[HSE06] BeSnPBi (Cc, no. 9): atomic volume = 24.4 Å3/atom
[LDA] Sc2Ru3Co (R-3m, no. 166), -1% uniaxial strain parallel to [0001]: atomic volume = 14.6 Å3/atom
[PBEsol] cubic PbVO3 (Pm-3m, no. 221): atomic volume = 11.5 Å3/atom; vs measured: PbVO3 (P4mm): volume 13.45 Å³/atom (90 K, diffraction)
[HSE06+D3] carbon dioxide phase III, under an applied pressure of 2 GPa: atomic volume = 12.9 Å3/atom; vs measured: CO2 (Pa-3) at ambient pressure: volume 14.82 Å³/atom (150 K, diffraction)
[PBEsol] YNiGe2 (Cmcm), +3% biaxial strain in the (010) plane: atomic volume = 17.8 Å3/atom
[PET-MAD-S 1.6 (machine-learned potential)] bcc elemental lead: atomic volume = 31.3 Å3/atom; vs measured: Pb (Fm-3m): volume 30.32 Å³/atom (diffraction)
[PBEsol] TlSrF3 (Pm-3m, no. 221) (remark: doubtful: two programs disagree under PBEsol): atomic volume = 20.7 Å3/atom
[r2SCAN+D4] CH6N4O4 (P2_1/c, no. 14): atomic volume = 8.6 Å3/atom; vs measured: volume 9.09 Å³/atom (296 K, diffraction)
[MACE-MPA-0 (machine-learned potential)] low-temperature orthorhombic lanthanum copper oxide: atomic volume = 14.0 Å3/atom; vs measured: volume 13.63 Å³/atom (diffraction)
[MACE-MPA-0 (machine-learned potential)] ordered Sn0.6Si0.4 (R-3m, no. 166), (0001) biaxial strain, ε = -1%: atomic volume = 28.6 Å3/atom
[PBEsol] Si5CSn4 (R3m, no. 160), (11-20) biaxial strain, ε = -0.5%: atomic volume = 23.1 Å3/atom
[r2SCAN] BaAuAgGe2 (I-4m2, no. 119): atomic volume = 22.8 Å3/atom
[PBEsol] Cs2H2SSe (P-1, no. 2): atomic volume = 30.7 Å3/atom
[PBEsol] Y2Cu2O5 (P4_2/m, no. 84): atomic volume = 11.6 Å3/atom; vs measured: Y2Cu2O5 (Pna21): volume 13.05 Å³/atom (diffraction)
[HSE06] Ru3Ga2B2 (Cmmm, no. 65): atomic volume = 11.2 Å3/atom
[r2SCAN+D3(BJ)] Mg2In2O3Te2 (P-3m1, no. 164): atomic volume = 18.2 Å3/atom